Calculated properties

B2NP (P-6m2, No. 187) by PBE0 (remark: doubtful: the run may have ended in a false, metastable or unconverged electronic or spin state) → calculated band gap Eg 0.00 eV
SiO2 (P6222), -1% biaxial strain in the (11-20) plane by r²SCAN → strain-induced change in total energy 2.126 meV per atom, average in-plane stress (tensile positive) -2.228 GPa
ordered Ge0.25Si0.75 (R3m, No. 160), +2% biaxial strain parallel to (0001), zero out-of-plane strain by GGA-PBEsol → lowest q = 0 optical phonon frequency ν_opt (minus sign if imaginary) 91.40 cm⁻¹
ordered Zr0.5Ti0.5N (P-6m2, No. 187) by GGA-PBEsol → mean atomic volume 10.6 Å3/atom
ordered Mg0.5Zn0.5S (P3m1, No. 156) by r²SCAN (remark: doubtful: it includes the strain energy of another functional's geometry) → formation energy from the elements -1.32 eV/atom
Na2TaNbO6 (R3, No. 146) by GGA-PBEsol → me* 0.61 m_0
Ca4Ni19In5 (Pm, No. 6) by GGA-PBE → formation energy from the elements -0.17 eV/atom
ScNbP2Cl2 (Pm, No. 6), using the ScNbP2Br2 cell parameters by HSE → calculated band gap Eg 1.37 eV
Ti3Ta3Al2C4 (P-3m1, No. 164) by GGA-PBE → mean atomic volume 13.1 Å3/atom
VMoGeSi3 (Amm2) by PET-OMat-S (machine-learned potential) → lowest q = 0 optical phonon frequency ν_opt (minus sign if imaginary) 171.8 cm⁻¹
Ge3SiO8 (P2), +0.5% biaxial strain in the (001) plane by GGA-PBE → me* 0.24 m_0
PdTaNbTe6, 2D form by rVV10 → DOS within ~0.2 eV of EF 0.270 states/eV per atom
InSe, 2D form, biaxial strain ε∥ = -1% by PET-OMat-S (machine-learned potential) → lowest q = 0 optical phonon frequency ν_opt (minus sign if imaginary) 28.17 cm⁻¹
ordered LiCl0.5Br0.5 (R-3m, No. 166) by SevenNet-0 (machine-learned potential) → bulk modulus B0 28 GPa
rutile NiF2 (P42/mnm) by GGA-PBE (remark: not the ground state) → maximum local spin moment 0.000 μ_B; vs experiment: ordered moment 2 μB (tetragonal, for Ni, 23 K)
InAlO3 (R-3c, No. 167) by GGA-PBEsol → directional harmonic mean hole mass ⟨1/mh*⟩⁻¹ 1.738 m_0, Hill shear modulus 76.40 GPa, polycrystalline Young's modulus (Hill) 202.9 GPa, elastic stiffness constant C11 328.9 GPa, elastic stiffness constant C12 228.9 GPa
Fe3Ge (Pm-3m, No. 221) by PW91 → DOS within ~0.2 eV of EF 0.709 states/eV per atom, average electron speed at the Fermi level 2.481 10⁵ m/s, spin polarization ratio near the Fermi energy -61.76 %, maximum local spin moment 2.151 μ_B; vs experiment: ordered moment 2.2 μB (for Fe, magnetization and Mossbauer spectroscopy)
YScIn2N4 (R-3m, No. 166), ε_[11-20] = -4.5%, uniaxial by r²SCAN → ε(0) 46.4
PbSi (P3m1, No. 156) by GGA-PBEsol → mean atomic volume 24.9 Å3/atom
In8WSSe6 (P3m1, No. 156), at a pressure of 1.5 GPa by optB88-vdW → DOS within ~0.4 eV of EF 0.270 states/eV per atom
HfNb5N6 (P-6m2), +2.4% uniaxial strain along [11-20], other dimensions held by GGA-PBEsol → DOS within ~0.4 eV of EF 0.258 states/eV per atom, strain-induced change in total energy 10.46 meV per atom, uniaxial stress (tension positive) 13.61 GPa
Zr2FeNi3 (R-3m, No. 166) by EAM (force field) → bulk modulus B0 162 GPa
Mg6S2SeTe3 (Cm, No. 8) by BLYP (remark: doubtful: it includes the strain energy of another functional's geometry) → formation energy from the elements -1.26 eV/atom
Ni4PdCuSn2 (R-3m, No. 166) by MACE-MPA-0 (machine-learned potential) → mean atomic volume 13.7 Å3/atom
WZ InP by GGA-PBEsol → directional harmonic mean hole mass ⟨1/mh*⟩⁻¹ 0.145 m_0, Hill shear modulus 31.91 GPa, polycrystalline Young's modulus (Hill) 82.57 GPa, elastic stiffness constant C11 113.0 GPa, elastic stiffness constant C12 48.96 GPa; vs experiment: InP (F-43m): shear modulus 33 GPa, Young's modulus 89 GPa; InP (P63mc): hole mass 0.81 m_e (nanostructure, along c, magneto-photoluminescence up to 29 T)
PbGe2C (R3m, No. 160) by GGA-PBEsol → DOS within ~0.2 eV of EF 0.110 states/eV per atom
m-Ni4B3, under biaxial strain of +1.5% in the (100) plane by GGA-PBE → DOS within ~0.4 eV of EF 0.446 states/eV per atom, strain-induced change in total energy 3.675 meV per atom, average in-plane stress (tensile positive) 4.528 GPa
orthorhombic LaInO3 by PET-MAD-S 1.6 (machine-learned potential) → mean atomic volume 14.0 Å3/atom; vs experiment: volume 13.97 Å³/atom (295 K, diffraction)
BaPb3 (Pm-3m, No. 221) by LDA → formation energy from the elements -0.44 eV/atom; vs experiment: BaPb3 (R-3m): formation enthalpy -42 kcal/mol (298 K)
ordered W0.5Mo0.5O3 (P21/m, No. 11), under biaxial strain of +3% in the (001) plane by GLLB-SC → calculated minimum direct band gap 4.170 eV
CdCl2 (R-3m, No. 166), ε_[11-20] = +2%, uniaxial by PBE+D3(BJ) → mean atomic volume 25.2 Å3/atom; vs experiment: unstrained CdCl2 (R-3m): volume 24.94 Å³/atom (diffraction)
wurtzite CuI (P63mc, No. 186) by GGA-PBE → lowest q = 0 optical phonon frequency ν_opt (minus sign if imaginary) 35.95 cm⁻¹